* In2Sb2SeTe5 (R3m): optB88-vdW computed E_gap 0.00 eV
* AlB2-type YB2: r2SCAN atomic volume 12.1 Å³ per atom [expt.: volume 11.98 Å³/atom (diffraction)]